DFT results

We ran DFT-r2SCAN on Li2Mn5Ga3Al2 intermetallic (#123) and found that its bulk modulus is 68 GPa.
When elpasolite AlF6K2Na is calculated with DFT-PBE, the bulk modulus is 44 GPa.
When CrB2 (chromium boride) (#194) is calculated with DFT-r2SCAN, the bulk modulus is 278 GPa. When CrB2 (P6/mmm) is measured, the bulk modulus is 240.2 GPa (single crystal, 300 K, rectangular parallelepiped resonance).
We ran DFT-r2SCAN on Ba3WO6 (barium tungsten oxide) (#14) and found that its bulk modulus is 104 GPa.
We ran DFT-r2SCAN on TlMo3Te3 (thallium molybdenum telluride) (#176) and found that its bulk modulus is 37 GPa.
We ran r²SCAN+rVV10 on NaYBe4N4 (sodium yttrium beryllium nitride) (#140) and found that its bulk modulus is 103 GPa.
When BaIr2Ga2 intermetallic (#139) (without spin polarization) is calculated with DFT-r2SCAN, the bulk modulus is 71 GPa.
When PbAuI3 (lead gold iodide) (#148) is calculated with r²SCAN+rVV10, the bulk modulus is 18 GPa.
When BrHoS (#59) is calculated with r²SCAN+rVV10, the bulk modulus is 27 GPa.
We ran r²SCAN+rVV10 on La2Cu4O7 (lanthanum copper oxide) (#12) and found that its bulk modulus is 63 GPa.
When 9R-BaGeO3 is calculated with DFT-r2SCAN, the bulk modulus is 128 GPa.
We ran DFT-r2SCAN on NTi2Zn MAX phase and found that its bulk modulus is 153 GPa.
We ran r²SCAN+rVV10 on Tl5SmTe4 (thallium samarium telluride) (#2) and found that its bulk modulus is 31 GPa.
When CeRhAs (cerium rhodium arsenide) (#186) is calculated with DFT-r2SCAN, the bulk modulus is 124 GPa. Experimentally, CeRhAs (Pnma) has a bulk modulus of 70 GPa (250 K, synchrotron powder XRD in a diamond anvil cell to 2.5 GPa).
When CuO3Se (#129) is calculated with r²SCAN+rVV10, the bulk modulus is 63 GPa.
When FeNiBeSi (iron nickel beryllium silicide) (#129) is calculated with DFT-PBE, the bulk modulus is 213 GPa.
When Ti3CrC4 (Pm-3m) (no spin) is calculated with DFT-r2SCAN, the bulk modulus is 277 GPa.
We ran DFT-PBE on HfVF6 (hafnium vanadium fluoride) (#225) and found that its bulk modulus is 76 GPa.
We ran DFT-r2SCAN on Ta4Nb2FeNi2 intermetallic (#140) and found that its bulk modulus is 221 GPa.
We ran r²SCAN+rVV10 on CaIn2P2 (calcium indium phosphide) (#194) and found that its bulk modulus is 62 GPa.
When Zr3Al3C5 (zirconium aluminum carbide) (#187) is calculated with DFT-r2SCAN, the bulk modulus is 204 GPa. In the lab, Zr3Al3C5 (P63/mmc) shows a bulk modulus of 202 GPa (ceramic).
When zircon-type CrO4Sm is calculated with DFT-PBE, the bulk modulus is 118 GPa.
We ran r²SCAN+U on Co17VO24 (cobalt vanadium oxide) (#164) and found that its bulk modulus is 214 GPa.
We ran DFT-r2SCAN on Hf2ReTc3 (R-3m) and found that its bulk modulus is 246 GPa.
When Na3GaH6 (sodium gallium hydride) (#9) is calculated with DFT-r2SCAN, the bulk modulus is 16 GPa.
When PbPtF4 (lead platinum fluoride) (#140) is calculated with DFT-r2SCAN, the bulk modulus is 76 GPa.
When vacancy-ordered double perovskite Br6Cs2Pt (#225) is calculated with r²SCAN+rVV10, the bulk modulus is 15 GPa.
When Cs2CrVF6 (cesium chromium vanadium fluoride) (#139) is calculated with r²SCAN+U, the bulk modulus is 52 GPa.
When Yb2In intermetallic (#62) is calculated with DFT-r2SCAN, the bulk modulus is 36 GPa.
When W2NiIr4Ga (P4/mmm) is calculated with DFT-r2SCAN, the bulk modulus is 297 GPa.
We ran DFT-r2SCAN on B2CrGeMo4 (#140) and found that its bulk modulus is 261 GPa.
When IrNb3S6 (iridium niobium sulfide) (#182) is calculated with DFT-r2SCAN, the bulk modulus is 116 GPa.